DFT results

HfMoO5 (I4mm), at 5 GPa / HSEsol / calculated VBM–CBM gap 2.3 eV
HgCsBr₃ (P6₃/mmc, hexagonal) / DFT (LDA) / calculated VBM–CBM gap 1.5 eV [observed: HgCsBr3 (trigonal noncentrosymmetric, P32): band gap = 3.0 eV (powder, UV-vis diffuse reflectance)]
NiCo₂Ti₃Si₃ (Amm2, orthorhombic), -1.5% uniaxial strain along [100] / DFT (PBE) / calculated VBM–CBM gap 0.0 eV
Sb₂Se₃, freestanding sheet / HSE06@PBE (remark: doubtful: the step to a band edge, which was taken from another method's bands, may not hold here) / calculated VBM–CBM gap 1.2 eV
SnSiO4 (P2) / HSE06@PBE / calculated VBM–CBM gap 4.4 eV
Pb4S2SeTe (Cmmm) / r2SCAN0 / calculated VBM–CBM gap 1.3 eV
layered alpha-AlLiO₂, +1.5% biaxial strain in the (0001) plane / GW (G0W0@PBE) / calculated VBM–CBM gap 8.8 eV
Na2O (Pn-3m) / DFT (PBE) / calculated VBM–CBM gap 0.7 eV
Ga₃P₂As (P3m1, trigonal), +1.6% biaxial strain in the (0001) plane / GW (G0W0@PBE) / calculated VBM–CBM gap 1.5 eV
Sr2TiSnO6 (Pmm2) / GW (G0W0@PBE) / calculated VBM–CBM gap 3.9 eV
Al₃Ir (Pmm2, orthorhombic) / DFT (PBEsol) / calculated VBM–CBM gap 0.0 eV
GaIn₂N₃ (P3̄m1, trigonal), +1.5% biaxial strain in the (10-10) plane / PBE0@PBE / calculated VBM–CBM gap 2.1 eV